Simulation summary

crystal, space group, case, functional, result, experimental value
YSc2GaN4, I4/mmm, using the YSc2InN4 cell parameters, PBEsol, mean NN distance 2.266 angstrom; ⟨d⟩ from the Ga site to its 6 NNs 2.280 angstrom, -
TiTa3NbC5, Imm2, "+1.5% strain along the [001] axis, no transverse cell relaxation", PBE, mean NN distance 2.220 angstrom; shortest bond length from Ta to its first coordination sphere 2.222 angstrom; maximum first-shell Ta–neighbour separation r_max 2.259 angstrom, -
Bi2RuAlO6, R3, on the lattice of Bi2RuScO6, PBEsol, mean NN distance 2.061 angstrom; ⟨d⟩ from the Al site to its 6 NNs 1.985 angstrom, -
calcium selenide, Fm-3m, using the PbSe cell parameters, PBEsol, mean NN distance 3.051 angstrom; ⟨d⟩ from the Ca site to its 6 NNs 3.051 angstrom, -
MgCdS2, P3m1, "+4.5% strain along the [11-20] axis, no transverse cell relaxation", PBE, mean NN distance 2.522 angstrom; shortest bond length from S to its first coordination sphere 2.498 angstrom; maximum first-shell S–neighbour separation r_max 2.591 angstrom, -
SnSi4C5, P3m1, "+4.5% strain along the [11-20] axis, no transverse cell relaxation", PBEsol, mean NN distance 1.914 angstrom; shortest bond length from C to its first coordination sphere 1.857 angstrom; maximum first-shell C–neighbour separation r_max 2.077 angstrom, -
SrCaAsBr, Pmm2, on the lattice of SrCaAsI, PBEsol, mean NN distance 2.943 angstrom; ⟨d⟩ from the Br site to its 4 NNs 3.207 angstrom, -
wurtzite GaAs, P63mc, -, PBEsol, mean NN distance 2.448 angstrom; unit-cell edge length a 3.990 angstrom; lattice constant c 6.573 angstrom; ⟨d⟩ from the Ga site to its 4 NNs 2.451 angstrom, "a = 3.989, c = 6.564 Å (powder)"